fcc Co, uniaxial [111] strain of +0.5% by DFT-LDA => magnetic moment per atom 1.49 μB/atom [experimental value: unstrained Co (close-packed cubic, Fm-3m): saturation moment per atom = 1.7 μB]
TiMoN₂ in P6̄, No. 174 by PET-OMat-S (machine-learned potential) => stiffness matrix element C44 138.0 GPa, VRH Poisson's ratio 0.285, longitudinal sound velocity vl (polycrystalline) 8.268 km s⁻¹, speed of sound (shear waves, polycrystal) 4.535 km s⁻¹, elastic Debye temperature θD 685.8 K
Na₂H₂OSe in Pm, No. 6 by DFT-LDA (remark: doubtful) => hole effective mass (harmonic mean over directions) 0.922 m_0
RuNiSi₂ in P2₁, No. 4, uniaxial [001] strain of +0.8% by MACE-MPA-0+D3(BJ) (machine-learned potential) => average volume per atom 11.8 A^3/atom
SnGeS₂Se₂, 2D sheet, uniaxial Δa/a0 = +1%, with a the shortest lattice vector by GGA-PBEsol => strain energy 0.730 meV per atom, uniaxial stress (tension positive) 0.645 N/m
MgZnTe₂ in P4̄m2, No. 115 by GW (G0W0 from PBE) => calculated Eg 2.62 eV
TaTiC₂ in P4/mmm, No. 123, at 10 GPa by GGA-PBEsol => N(E) within ~0.2 eV of EF 0.285 states/eV per atom, average band velocity magnitude at EF 7.135 10⁵ m/s
LiMg in P6̄m2, No. 187 by MEAM (force field) => lowest zone-center optical phonon frequency (negative if imaginary) 100.8 cm⁻¹
LaYAl2O6 in R32, -1.2% biaxial strain in the (0001) plane by GGA-PBE => a-axis lattice constant 5.298 Å, c-axis lattice parameter 13.08 Å, ρ 5.920 g/cm³, average nearest-neighbour interatomic distance 1.989 Å, shortest Y nearest-neighbour distance 2.276 Å, maximum first-shell bond length around yttrium 2.276 Å
Mn₃Ge in Pm3̄m, No. 221 by revTPSS => N(E) within ~0.2 eV of EF 1.177 states/eV per atom, average band velocity magnitude at EF 1.814 10⁵ m/s, DOS spin polarization near EF 14.45 %, largest atomic spin magnetic moment 1.921 μB [experimental value: ordered moment = 0.87 μB (powder, for Mn, saturation magnetisation per Mn)]
Lu₂NiSi₄O₁₂ in C2/m, No. 12 by PBE+U => magnetic moment per atom 0.10 μB/atom
TiHfSe₄ in P3̄m1, No. 164 by GGA-PBE (remark: doubtful) => N(E) within ~0.2 eV of EF 0.163 states/eV per atom
TiTaSi2 in Pmm2 by GGA-PBE (remark: doubtful: it includes the strain energy of another functional's geometry) => ΔHf -0.37 eV/atom
AgCuAl2 in P2/m, +2.4% biaxial strain in the (001) plane by PET-OMAD-S (machine-learned potential) => average volume per atom 15.2 A^3/atom
Mn₂CoCuSb₂ in P4̄m2, No. 115, +3% (100) biaxial strain, out-of-plane dimension fixed by revPBE => N(E) within ~0.2 eV of EF 0.316 states/eV per atom, DOS spin polarization near EF 84.28 %, largest atomic spin magnetic moment 3.780 μB
NaSb₂NbO₆ in P4mm, No. 99, at 2 GPa by PBE+D3(BJ) => hole effective mass (harmonic mean over directions) 1.049 m_0